Be3Al2Ge3As8 in No. 217 by GGA-PBEsol → volume 20.5 Å³/atom
MnO2 in I4/m by r2SCAN+U → volume 11.3 Å³/atom [measured: volume = 11.43 Å³/atom (diffraction)]
Ta2Sn2C in P-3m1 by r²SCAN → volume 19.0 Å³/atom
V2WAu2C2 in No. 194 by r²SCAN → volume 12.7 Å³/atom
CsTa8Te12 in No. 2 by r2SCAN+rVV10 → volume 32.5 Å³/atom
Nb3Cu2Tl2 in P4/mmm by r²SCAN → volume 19.2 Å³/atom
LiPrMo2O8 in P2/c by r2SCANh → volume 12.8 Å³/atom
IrAsSe in No. 198 by r²SCAN → volume 17.8 Å³/atom
Ru2Ir3Sb5Te5 in Pc by r2SCAN+rVV10 → volume 22.6 Å³/atom
BaAgPO4 in No. 62 by r²SCAN → volume 15.2 Å³/atom
Cs3Rb12Ga(BF4)Br9Cl6 in No. 160 by r2SCAN+rVV10 → volume 35.2 Å³/atom
Mg2Pd2PtBi in P4/nmm by r²SCAN → volume 18.3 Å³/atom